Formula & Space group & Case & measured & Functional & Remark & Result \\
\hline
moissanite-6H (silicon carbide) & - & +0.8% (0001) biaxial strain & unstrained SiC (3-layer polytype, F-43m): highest zone-centre phonon 795 cm⁻¹ (Raman) & DFT-r2SCAN & without LO-TO splitting & maximum zone-center phonon frequency (no LO-TO splitting) 946 cm-1 \\
ordered Sr0.5Ca0.5Sb2 & P-1 & - & - & DFT-HSE06 & - & formation energy -0.71 eV/atom \\
SnPtS3Se & Cm & - & - & HSE06+D3(BJ) & doubtful & m_e* 0.42 m_e \\
3R-molybdenum diselenide & - & -0.75% [11-20] uniaxial strain & unstrained MoSe2 (P63/mmc): smallest direct gap 1.42 eV (bulk) & B1WC & - & calculated direct gap E_g,dir 2.284 eV \\
AlInGa2As3Sb & Amm2 & +3% biaxial strain in the (001) plane & - & PET-MAD-S 1.6 (machine-learned potential) & - & average volume per atom 26.4 A^3/atom \\
CaYSeS & R3m & - & - & optPBE-vdW & - & average volume per atom 23.6 A^3/atom \\
Hf4TiS6Se4 & P3m1 & +1% [1-100] uniaxial strain & - & HLE17 & - & calculated band gap E_g 0.46 eV \\
SrMoO4 & P4/nbm & - & - & DFT-PBEsol & - & calculated band gap E_g 3.17 eV \\
Sc2HfAg & P4/mmm & - & - & MACE-MPA-0 (machine-learned potential) & - & K_0 74 GPa \\
MoTa2NbC4 & Pmmm & - & - & PET-OMAD-S (machine-learned potential) & without LO-TO splitting & maximum zone-center phonon frequency (no LO-TO splitting) 692 cm-1 \\
HfPtAg2 & I4/mmm & on the lattice of HfPtPd2 & - & DFT-HSE06 & - & DOS within ~0.2 eV of E_F 0.304 states/eV per atom; Fermi-surface average of v_F 6.674 10⁵ m/s \\
Zr4WCr & P4/mmm & on the lattice of Ta4WCr & - & SevenNet-l3i5 (machine-learned potential) & without LO-TO splitting & maximum zone-center phonon frequency (no LO-TO splitting) 263 cm-1 \\
In3Ga3P4Sb2 & P3m1 & - & - & DFT-r2SCAN & - & density 4.933 g cm⁻³; average nearest-neighbor distance ⟨d_NN⟩ 2.497 Å; unit cell dimension a 4.170 Å; unit-cell edge length c 20.59 Å; average distance from the P site to its 4 nearest neighbors 2.510 Å \\
LuCuO2 & P63/mmc & -1.5% (10-10) biaxial strain & - & optB88-vdW & - & average volume per atom 14.6 A^3/atom \\
ScCu3In2O6 & P-3m1 & - & - & DFT-HSE06 & - & calculated band gap E_g 1.93 eV \\
ordered Sc0.5In0.5N & R3m & -1% (0001) biaxial strain & - & DFT-HSE06 & - & calculated band gap E_g 2.25 eV \\
Li4S3OH4 & Pm & - & - & DFT-r2SCAN & - & calculated band gap E_g 3.53 eV \\
Li2SnI4 & C2/m & - & - & DFT-r2SCAN & - & m_e* 0.45 m_e \\
Al4PAs3 & Amm2 & - & - & DFT-HSE06 & - & calculated band gap E_g 1.98 eV \\
In6As5Sb & Pmm2 & - & - & DFT-r2SCAN & - & formation energy -0.36 eV/atom \\
Ag2CdSiSe4 & I-42m & +1% axial strain along [001] at fixed cross-section & - & DFT-r2SCAN & - & lowest optical phonon frequency at Γ (imaginary shown as negative) 29.29 cm-1 \\
GaBAs2 & R3m & - & - & DFT-r2SCAN & - & unit cell dimension a 3.696 Å; unit-cell edge length c 18.40 Å; density 5.271 g cm⁻³; average nearest-neighbor distance ⟨d_NN⟩ 2.179 Å; distance from boron to the closest atom in its first coordination shell 2.069 Å; maximum distance from B to its first-shell neighbors 2.231 Å \\
ZnHgSeTe & P3m1 & +1.5% (001) biaxial strain & - & DFT-r2SCAN & - & lowest optical phonon frequency at Γ (imaginary shown as negative) 20.93 cm-1 \\
GaAlBN3 & Imm2 & - & - & PBEsol+D3(BJ)-ATM & - & m_h* (harmonic average over directions) 0.627 m_e; G_VRH 146.0 GPa; Hill-averaged Young's modulus 365.2 GPa; ν (Hill average) 0.250; calculated Vickers hardness (empirical relation) 22.05 GPa \\
TlBiF6 & R-3m & - & - & DFT-HSE06 & - & calculated band gap E_g 3.14 eV \\
Ga2Al4AsSb5 & P3m1 & - & - & DFT-PBEsol & doubtful: the gap is so narrow that the bands may be inverted & m_e* 0.05 m_e \\
WPtNi & P4/nmm & - & - & DFT-HSE06 & doubtful: the run may have ended in a false, metastable or unconverged electronic or spin state; without LO-TO splitting & maximum zone-center phonon frequency (no LO-TO splitting) 257 cm-1 \\
La4Al3GaO12 & P-1 & - & - & DFT-HSE06 & without LO-TO splitting & maximum zone-center phonon frequency (no LO-TO splitting) 763 cm-1 \\
In4SiGeS2Te4 & Amm2 & under 1 GPa pressure & - & DFT-PBEsol & - & unit cell dimension a 5.873 Å; cell parameter along the b axis 5.862 Å; unit-cell edge length c 17.48 Å; density 6.262 g cm⁻³; average nearest-neighbor distance ⟨d_NN⟩ 2.742 Å; distance from silicon to the closest atom in its first coordination shell 2.331 Å \\
ZnAlBO4 & I-4 & - & - & DFT-r2SCAN & - & static relative permittivity 6.7 \\
SrScF5 & P-1 & - & - & HLE17 & - & calculated direct gap E_g,dir 5.297 eV \\
SnPb3SSe3 & R3m & - & - & DFT (LDA) & - & average volume per atom 26.1 A^3/atom \\